First-principles data

According to r2SCAN meta-GGA, Sr2AgBi (space group P4/mmm) (started as P4/mmm (form 2)) has a volume of 32.4 Å³/atom.
At the r2SCAN+D3(BJ) level, triclinic C$_{14}$H$_{8}$Hg$_{2}$I$_{4}$S$_{6}$ (space group P$\bar{1}$) (+1.5% biaxial strain in the (001) plane) shows a volume of 18.4 Å³/atom. As measured, unstrained C14H8Hg2I4S6 (P-1) has a volume of 17.91 Å³/atom (100 K, diffraction).
At the vdW-DF2 level, trigonal ordered MoSe$_{0.25}$Te$_{1.75}$ (space group P3m1) shows a volume of 29.6 Å³/atom.
According to r2SCAN meta-GGA, AuAl2S3I (space group Cm) has a volume of 24.2 Å³/atom.
At the MACE-MPA-0 (machine-learned potential) level, tetragonal Ca$_{5}$Ga$_{4}$Sn (space group P4/mmm) shows a volume of 25.4 Å³/atom.
According to MACE-MPA-0 (machine-learned potential), monoclinic AgHgPS$_{2}$O$_{2}$ (space group C2) has a volume of 20.6 Å³/atom.
According to r2SCAN meta-GGA, rhombohedral CsBrF$_{2}$ (space group R$\bar{3}$m) has a volume of 31.0 Å³/atom.
According to PET-MAD-S 1.6 (machine-learned potential), monoclinic Cu$_{2}$HgSiSe$_{2}$Te$_{2}$ (space group C2) has a volume of 25.4 Å³/atom.
At the PET-OMat-S (machine-learned potential) level, TiIr2Ga (space group I4/mmm) (-3% uniaxial strain along [001]) shows a volume of 14.5 Å³/atom.
According to rVV10, monoclinic Si$_{2}$H$_{2}$Cl$_{4}$ (space group P2$_{1}$/c) (+1% uniaxial strain along [001]) has a volume of 22.4 Å³/atom.
At the SevenNet-l3i5 (machine-learned potential) level, antiperovskite Ca3SnO (space group Pm-3m) (+1.5% biaxial strain in the (110) plane) shows a volume of 23.3 Å³/atom. As measured, unstrained Ca3SnO (Pm-3m) has a volume of 22.59 Å³/atom (diffraction).
According to DFT (PBEsol), rhombohedral Al$_{6}$BAs$_{7}$ (space group R3m) has a volume of 21.6 Å³/atom.
At the DFT-LDA level, trigonal SnSi$_{5}$ (space group P$\bar{3}$m1) shows a volume of 21.3 Å³/atom.
At the rev-vdW-DF2 level, monoclinic Pd$_{2}$SiS$_{6}$ (space group C2/m) shows a volume of 18.9 Å³/atom.
According to DFT (PBEsol), monoclinic Sr$_{4}$Ni$_{3}$PdIn$_{4}$ (space group Pm) (-1% biaxial strain in the (010) plane) has a volume of 22.7 Å³/atom.
At the PET-OMat-S (machine-learned potential) level, Ni3Cu5 (space group P4mm) (+1% uniaxial strain along [110]) shows a volume of 11.4 Å³/atom.